Computed values

MgCaSTe (Amm2); PBEsol; mean atomic volume 25.9 Å³/atom
NiVO4 (Imma), (001) in-plane biaxial strain of +1.2%; r2SCAN; mean atomic volume 9.9 Å³/atom
Cd2AlIn3O8 (R-3m); HSE06; mean atomic volume 13.0 Å³/atom
Pt4Cu3Sn (I4/mmm); SG4; mean atomic volume 14.2 Å³/atom
Pb2In2O5 (Immm); PBEsol; mean atomic volume 24.2 Å³/atom
NaSbS2 (C2/m), +1.5% biaxial strain in the (001) plane; PBEsol; mean atomic volume 22.8 Å³/atom [measured: unstrained NaSbS2 (P-1): volume = 23.95 Å³/atom (diffraction)]
C2H4S2 (Pna21); r²SCAN+D3(BJ); mean atomic volume 13.7 Å³/atom
Ta5WCo4 (P4/mmm); r²SCAN+rVV10; mean atomic volume 14.4 Å³/atom
S8O (cyclooctasulfur oxide) (Pca21), under 8 GPa; MACE-MPA-0+D3(BJ) (machine-learned potential); mean atomic volume 18.1 Å³/atom [measured: S8O (Pca21) at ambient pressure: volume = 23.66 Å³/atom (diffraction)]
GeBr4 (tetrabromogermane) (C2/c), under 8 GPa; HSE06+D3; mean atomic volume 24.7 Å³/atom [measured: GeBr4 (P21/c) at ambient pressure: volume = 34.68 Å³/atom (93 K, diffraction)]
HfNI (P4/nmm); rev-vdW-DF2; mean atomic volume 21.6 Å³/atom
fcc cobalt metal, uniaxial [001] strain of -2%; PBEsol; mean atomic volume 10.4 Å³/atom [measured: unstrained Co (Fm-3m): volume = 11.17 Å³/atom (diffraction)]
Li4Ba2SrCaP4 (C2/m), -1.5% uniaxial strain along [100]; PET-OMat-S (machine-learned potential); mean atomic volume 23.0 Å³/atom
Ga2Al2BAs5 (R3m); PBEsol; mean atomic volume 21.0 Å³/atom
Bi2S2Te (I4/mmm); r2SCAN; mean atomic volume 27.9 Å³/atom
InGa2AlSb4 (Ama2); r2SCAN; mean atomic volume 30.6 Å³/atom
VW4Ge3 (I4/mcm); PBEsol; mean atomic volume 14.6 Å³/atom
Pd10Au2SeS (I4/mmm), -1% uniaxial strain along [001]; r2SCAN; mean atomic volume 15.9 Å³/atom
Sr4Hf4O11 (Amm2); r2SCAN; mean atomic volume 14.3 Å³/atom
Mn2Ni3Ge (P63/mmc); HSE06; mean atomic volume 13.0 Å³/atom
Mo4TiSTe9 (Cm); r²SCAN+rVV10; mean atomic volume 25.5 Å³/atom
La2RhPdB2N2 (P-4m2); PET-OMat-S (machine-learned potential); mean atomic volume 14.3 Å³/atom
PdTe (palladium monotelluride) (Fm-3m), (001) in-plane biaxial strain of +1%; PBEsol; mean atomic volume 21.2 Å³/atom [measured: unstrained PdTe (P63/mmc): volume = 21.17 Å³/atom (diffraction)]
ZrCo3Al2 (P4/mmm); MACE-MPA-0 (machine-learned potential); mean atomic volume 13.1 Å³/atom
Cu3AgPb2S4Se2 (P1); PBEsol; mean atomic volume 22.5 Å³/atom
Rb3CoH6 (Fm-3m); HSE06; mean atomic volume 15.6 Å³/atom
Mg3CdO4 (Cmmm); PBEsol; mean atomic volume 10.4 Å³/atom
NiAgCu5 (R3m); r2SCAN; mean atomic volume 12.2 Å³/atom
CaPd4In2Sn (R-3m); PBEsol; mean atomic volume 18.0 Å³/atom
AgSnGaF6 (P3), -0.75% biaxial strain in the (0001) plane; r²SCAN+rVV10; mean atomic volume 12.9 Å³/atom
Ni3PtCu3 (R3m); SevenNet-l3i5 (machine-learned potential); mean atomic volume 12.2 Å³/atom
Mn3Co2PtNi2 (Fmm2); r2SCAN (remark: doubtful: it relaxed to a cell whose proportions differ from the given one's by over 8%); mean atomic volume 12.6 Å³/atom